Calculated properties

We ran r²SCAN on In2Ga2SeTe3 [R3m] (-1.2% biaxial strain in the (0001) plane) and found that its volume is 26.5 Å³ per atom. When Sc2SiSe [R-3m] is calculated with HSE06, the volume is 20.6 Å³ per atom. As measured, Pd3Sn (Pm-3m) has a volume of 15.61 Å³/atom (diffraction). We ran LAK on L12 Pd3Sn [Pm-3m] and found that its volume is 17.3 Å³ per atom. Measurements on Al2O3 (R-3c) find a volume of 8.50 Å³/atom (diffraction). We ran PET-MAD-S 1.6 (machine-learned potential) on Al2O3 [Pnma, no. 62] and found that its volume is 10.6 Å³ per atom. We ran GGA-PBEsol on MnCo7 [Fm-3m] (at 6 GPa) and found that its volume is 10.1 Å³ per atom. When CuAg7 [P4/mmm, no. 123] (-1% (110) biaxial strain) is calculated with GGA-PBEsol, the volume is 15.9 Å³ per atom. When Pd4TiHf [Cmmm, no. 65] is calculated with r²SCAN, the volume is 16.1 Å³ per atom. When C4H8N2O2Se [P-1, no. 2] is calculated with r²SCAN+D3(BJ)-ATM, the volume is 9.7 Å³ per atom. We ran GGA-PBEsol on Ga3BN2P2 [P3m1, no. 156] and found that its volume is 13.5 Å³ per atom. We ran BEEF-vdW on In2NiIr2CrTi2 [P-4m2, no. 115] and found that its volume is 15.7 Å³ per atom. When VPd2Au [R-3m] is calculated with GGA-PBEsol, the volume is 14.8 Å³ per atom. When NiCo2La6 [P-31m, no. 162] is calculated with SOGGA, the volume is 28.5 Å³ per atom.